First-principles data

cubic ordered Hf0.5Zr0.5Fe2 (#216), Ru_Fe defect, substitution level 1/16 by PBEsol -> unit-cell parameter a 6.947 Å, average distance from the impurity site to the 6 nearest atoms 2.506 Å, volume change per atom 1.147 %
monoclinic ordered PbSe0.5Te0.5 (#10), Sb_Se defect (site 2 of 2), substitution level 1/6 by r2SCAN -> unit-cell parameter a 7.778 Å, length of lattice vector b 4.478 Å, lattice parameter c 11.10 Å, average distance from the impurity site to the 6 nearest atoms 3.151 Å, volume change per atom 0.450 %
Pd2InAl, (110) film, about 9 Å thick by PBEsol -> unit-cell parameter a 4.319 Å, length of lattice vector b 6.696 Å, avg. NN distance r_NN 2.602 Å, vertical distance between the top and bottom atoms 6.845 Å
cubic Hf4Co7Si6 (#229), Au_Co defect (6-fold site), substitution level 1/14 by r2SCAN -> unit-cell parameter a 7.692 Å, average distance from the impurity site to the 6 nearest atoms 2.601 Å, volume change per atom 2.329 %
orthorhombic Ba3Al2Sn2 (#71) by r2SCAN -> unit-cell parameter a 4.617 Å, length of lattice vector b 5.283 Å, lattice parameter c 20.71 Å, volumetric mass density 4.623 g cm⁻³, avg. NN distance r_NN 3.092 Å, shortest interatomic distance 2.551 Å [experimental value: a = 4.594, b = 5.23, c = 20.634 Å (diffraction, on the paper's own axes)]
Ba2DyNbO6 (Fm-3m), Mo substituting for Nb, 1 in 4 by PBEsol -> unit-cell parameter a 8.397 Å, average distance from the impurity site to the 6 nearest atoms 1.960 Å, volume change per atom -0.558 %
tetragonal Ti2RuZn (#123), Al_Zn defect, substitution level 1/8 by r2SCAN -> unit-cell parameter a 3.089 Å, lattice parameter c 6.235 Å, average distance from the impurity site to the 8 nearest atoms 2.742 Å, volume change per atom 0.312 %
tetragonal ordered TiNiCuIn0.5Al0.5 (#115) by r2SCAN -> unit-cell parameter a 4.237 Å, lattice parameter c 6.075 Å
TaMoN (P4/nmm), Sb substituting for Mo, 6.25% Sb by r2SCAN -> unit-cell parameter a 3.067 Å, lattice parameter c 7.926 Å, mean shortest interatomic distance from the doping site 2.621 Å, volume change per atom 0.788 %
kesterite BeCu2SnSe4, Pt_Cu defect (site 1 of 2), substitution level 1/8 by r2SCAN -> unit-cell parameter a 5.643 Å, lattice parameter c 10.90 Å, average distance from the impurity site to the 4 nearest atoms 2.482 Å, volume change per atom 0.562 %
β′-molybdic anhydride, Na_Mo defect (6-fold site), substitution level 1/8 by r2SCAN -> unit-cell parameter a 7.360 Å, length of lattice vector b 7.733 Å, lattice parameter c 10.89 Å, average distance from the impurity site to the 6 nearest atoms 2.314 Å, volume change per atom 3.315 %
orthorhombic ordered In0.5Al0.5P0.75As0.25 (#42), Te_As defect, substitution level 1/4 by r2SCAN -> unit-cell parameter a 8.093 Å, length of lattice vector b 8.156 Å, lattice parameter c 11.61 Å, average distance from the impurity site to the 4 nearest atoms 2.785 Å, volume change per atom 1.658 %
HfTiAuCu (P4mm), Co substituting for Cu, 25% Co by r2SCAN -> unit-cell parameter a 3.290 Å, lattice parameter c 6.138 Å, average distance from the impurity site to the 9 nearest atoms 2.755 Å, volume change per atom -0.656 %
orthorhombic tantalum tetratelluride (TaTe4) (#66), Cr_Ta defect, substitution level 1/8 by PBEsol -> unit-cell parameter a 9.179 Å, length of lattice vector b 9.184 Å, lattice parameter c 6.778 Å, average distance from the impurity site to the 8 nearest atoms 2.769 Å, volume change per atom -0.515 %
monoclinic ordered In0.5Ga0.5P0.5As0.5 (#3) by r2SCAN -> unit-cell parameter a 5.768 Å, length of lattice vector b 5.824 Å, lattice parameter c 9.093 Å
Mg2AgInSe4 (I-42m), Si substituting for In, 1 in 5 by r2SCAN -> unit-cell parameter a 6.075 Å, lattice parameter c 11.68 Å, average distance from the impurity site to the 4 nearest atoms 2.407 Å, volume change per atom -0.800 %
tetragonal CePdAl3 by PBEsol -> unit-cell parameter a 4.250 Å, lattice parameter c 10.62 Å [experimental value: a = 4.343, c = 10.578 Å (tetragonal BaNiSn3-type, diffraction)]
tetragonal Ti4AuIn3 (#123), Zn_In defect (site 2 of 2), substitution level 1/12 by r2SCAN -> unit-cell parameter a 2.960 Å, lattice parameter c 16.57 Å, average distance from the impurity site to the 12 nearest atoms 2.932 Å, volume change per atom -1.224 %
rutile magnesium difluoride (#136), Bi_Mg defect, substitution level 1/8 by HSE06 -> unit-cell parameter a 4.749 Å, lattice parameter c 3.208 Å, average distance from the impurity site to the 6 nearest atoms 2.367 Å, volume change per atom 9.922 %
L12 Ni3Sn (#221), Al_Sn defect, substitution level 1/8 by r2SCAN -> unit-cell parameter a 3.672 Å, average distance from the impurity site to the 12 nearest atoms 2.539 Å, volume change per atom -1.554 %
tetragonal Ru3RhAl4 (#139) by r2SCAN -> unit-cell parameter a 4.209 Å, lattice parameter c 11.95 Å
BaCa2Au2 (I4/mmm), Cd substituting for Au, 1 in 10 by r2SCAN -> unit-cell parameter a 4.864 Å, lattice parameter c 13.44 Å, average distance from the impurity site to the 5 nearest atoms 3.175 Å, volume change per atom 1.962 %
monoclinic Cu2CdSnSTe3 (#8) by r2SCAN -> unit-cell parameter a 8.594 Å, length of lattice vector b 8.616 Å, lattice parameter c 7.339 Å
triclinic Pb3Sn2HgSe6 (#2), Au_Pb defect (site 2 of 2), substitution level 1/9 by PBEsol -> unit-cell parameter a 4.196 Å, length of lattice vector b 8.422 Å, lattice parameter c 9.482 Å, average distance from the impurity site to the 6 nearest atoms 2.928 Å, volume change per atom -1.130 %
tetragonal calcium molybdenum oxide (CaMoO4) (#141) by r2SCAN -> unit-cell parameter a 7.359 Å, lattice parameter c 6.598 Å
β-mercury(II) sulfide by r2SCAN -> unit-cell parameter a 5.929 Å [experimental value: a = 5.85 Å (cF8)]
CaAu5 (P6/mmm), Pd substituting for Au (8-fold site), 1 in 30 by r2SCAN -> unit-cell parameter a 5.549 Å, lattice parameter c 4.622 Å, average distance from the impurity site to the 8 nearest atoms 2.758 Å, volume change per atom -0.504 %
tetragonal Ag6SnSb (#123) by r2SCAN -> unit-cell parameter a 4.238 Å, lattice parameter c 8.497 Å
chalcopyrite copper aluminium ditelluride, Li_Cu defect, substitution level 1/8 by r2SCAN -> unit-cell parameter a 6.070 Å, lattice parameter c 12.01 Å, average distance from the impurity site to the 4 nearest atoms 2.677 Å, volume change per atom 0.919 %
monoclinic KFeAgF6 (#5) by HSE06 -> unit-cell parameter a 5.833 Å, length of lattice vector b 9.520 Å, lattice parameter c 5.569 Å
rhombohedral SrHgO2 (#166) by r2SCAN -> unit-cell parameter a 3.840 Å, lattice parameter c 19.18 Å
Ge4C, (11-20) surface slab, ~7 Å thick ({110} of the parent cubic lattice) by PBEsol -> unit-cell parameter a 6.432 Å, length of lattice vector b 15.51 Å, avg. NN distance r_NN 2.146 Å, vertical distance between the top and bottom atoms 6.706 Å